CuNi3Zn4 in I4/mmm, +1.6% biaxial strain in the (001) plane / DFT (PBEsol) / density of states within about 0.2 eV of the Fermi level: 0.432 states/eV per atom / energy relative to the unstrained cell: 2.077 meV/atom / mean in-plane stress, positive in tension: 1.466 GPa
MnNbC in Pnc2, uniaxial [001] strain of +1.2% / DFT (PBEsol) / volume: 12 Å³/atom
L10 PtCo / AM05 / net moment: 1.1 μB/atom; vs experiment: net moment = 1.2 μB/atom
PtLa₂O₄ in I4/mmm / PET-OMat-S (machine-learned potential) / volume: 15 Å³/atom
Ni₃IrGeSi₃ in Pm / DFT (PBEsol) / volume: 13 Å³/atom
ordered Mg₀.₅Zn₀.₅O in R3m, +1.6% isotropic strain within the (0001) plane / DFT (PBE) / calculated band gap: 1.7 eV; vs experiment: Mg0.5Zn0.5O (alloy): band gap = 4.5 eV (film, metastable solid solution)
HfAl₂SnO₆ in R3 / DFT (PBEsol) / calculated band gap: 2.7 eV
cubic ZrC / DFT (PBEsol) (remark: without LO-TO splitting) / top optical phonon: 440 cm-1; vs experiment: zone-centre TO phonon = 434 cm⁻¹ (zone-centre optical mode, TO and LO not distinguished)
PbSi7C8 in P3m1 / GFN1-xTB (tight binding) / volume: 12 Å³/atom
ZrSi in Cmmm, Pmm2 starting configuration / rSCAN / volume: 18 Å³/atom; vs experiment: ZrSi (Cmcm): volume = 17.49 Å³/atom (diffraction)
ordered Mg₀.₅Cd₀.₅Se in R3m, +0.5% isotropic strain within the (101̄0) plane / DFT (PBE) / energy relative to the unstrained cell: 0.294 meV/atom / mean in-plane stress, positive in tension: 0.332 GPa
Al₆InSb₇ in R3m / PET-OMat-S (machine-learned potential) / volume: 31 Å³/atom
CuMnSb in I-4m2, +2% uniaxial strain along [110] / PET-OMat-S (machine-learned potential) / energy relative to the unstrained cell: 1.102 meV/atom / uniaxial stress, positive in tension: 0.903 GPa
Li2MnP2O8 in C2/c / PBE+U / net moment: 0.2 μB/atom
rutile FeF₂ in P4₂/mnm / DFT (PBEsol) / calculated band gap: 0.2 eV
NbW2MoS8 in Pmm2 / r2SCAN+rVV10 (remark: doubtful: it includes the strain energy of another functional's geometry) / energy of formation: -1.1 eV/atom
MoSeTe in P-3m1, +3% biaxial strain in the (0001) plane / GW (G0W0@PBE) (remark: doubtful) / calculated smallest direct gap: 1.363 eV
WTa₃Hf₂C₆ in Cm, +1% isotropic strain within the (001) plane / SevenNet-0 (machine-learned potential) / volume: 12 Å³/atom
Se in P3₁21, uniaxial [112̄0] strain of +2% / DFT (PBE) / calculated band gap: 0.5 eV; vs experiment: unstrained Se (hexagonal selenium, P3121): band gap = 1.8 eV (quoted experimental value)
GaRbTe₂ in P6₃/mmc / PET-OMat-S (machine-learned potential) / elastic constant C11: 12.25 GPa / elastic constant C12: 52.20 GPa / elastic constant C13: 15.55 GPa / elastic constant C33: 53.96 GPa / elastic constant C44: 9.22 GPa
B2 IrAl in Pm-3m / DFT (PBEsol) / lattice constant a: 2.991 Å / density: 13.61 g/cm³ / mean distance to the nearest neighbour: 2.590 Å; vs experiment: a = 2.985 Å (B2), density = 13.709 g/cm³ (X-ray)
Pb3HfNb2O9 in Cmmm, +1.2% biaxial strain in the (001) plane / DFT (PBEsol) (remark: doubtful) / energy relative to the unstrained cell: 4.314 meV/atom
ReWS₂Se₂ in P6̄m2, +1.6% isotropic strain within the (112̄0) plane / PBE+D3(BJ) / density of states within about 0.2 eV of the Fermi level: 0.394 states/eV per atom / energy relative to the unstrained cell: 3.736 meV/atom / mean in-plane stress, positive in tension: 2.160 GPa
AlGa₃N₃P in P3m1, +1.5% isotropic strain within the (0001) plane / PBE+D3(BJ) / calculated band gap: 0.0 eV